Calculated properties

With DFT (LDA), we obtain for iridium ditelluride (IrTe2) (space group P-3m1) (remark: doubtful: it includes the strain energy of another functional's geometry) an energy relative to the pyrite phase of 7.840 meV per atom.

Calculations on zirconium(IV) chloride (ZrCl4) (space group P2/c) (uniaxial strain ∥ [010]: -1.5%) with MACE-MPA-0+D3(BJ) (machine-learned potential) yield a cell volume per atom of 28.2 Å^3/atom. In experiments on unstrained ZrCl4 (P2/c), the volume is 27.82 Å³/atom (diffraction).

With DFT-r2SCAN, we obtain for RbCdSb (space group P4/nmm) (+2.4% biaxial strain in the (001) plane, other dimensions held) an average nearest-neighbour interatomic distance of 3.267 Å, a minimum first-shell coordination distance d_min of Cd of 3.014 Å and a longest center-to-vertex distance in the Cd coordination polyhedron of 3.014 Å.

Calculations on Cd8STe7 (space group Pmmm) with DFT-PBEsol yield an E_form of -0.27 eV atom⁻¹.

With DFT (LDA), we obtain for NaBiS2 (space group I41/amd) (+2.4% uniaxial strain along [100]) a cell parameter along the c axis of 11.40 Å, a ρ of 5.437 g cm⁻³, an average nearest-neighbour interatomic distance of 2.773 Å, a minimum first-shell coordination distance d_min of S of 2.766 Å, a longest center-to-vertex distance in the S coordination polyhedron of 2.930 Å and an average transverse strain of -0.338 %.

With DFT (LDA), we obtain for Mg3Al2N4 (space group C2/c) (+1% biaxial strain in the (100) plane) a calculated bandgap of 2.69 eV.

With DFT-PBE, we obtain for Co2NiSi6 (space group I4/mmm) (+2% uniaxial strain along [110]) an average transverse strain of -0.744 %.

With HSE06@PBE, we obtain for HfZrO4 (space group P-4m2) (+0.8% uniaxial strain along [110]) a calculated bandgap of 6.25 eV.

Calculations on spinel Sn3N4 (space group Fd-3m) with WC yield a calculated Eg^dir of 0.512 eV. When Sn3N4 (Fd-3m) is measured, the band gap is 1.55 eV (γ, spinel).

Calculations on InSc5N6 (space group P2/m) with DFT-r2SCAN yield a me* of 0.31 m_0.

With DFT-PBE, we obtain for beta-molybdenum monoboride (space group Cmcm) (at p = 10 GPa) a DOS within ~0.2 eV of EF of 0.433 states/eV per atom and an average vF of 5.902 10⁵ m/s.

With DFT-PBEsol, we obtain for matlockite-type lanthanum oxide iodide (remark: doubtful: it relaxed to a cell whose proportions differ from the given one's by over 8%) a calculated bandgap of 3.60 eV. In the lab, it shows an optical gap of 4.82 eV (powder, diffuse reflectance edge).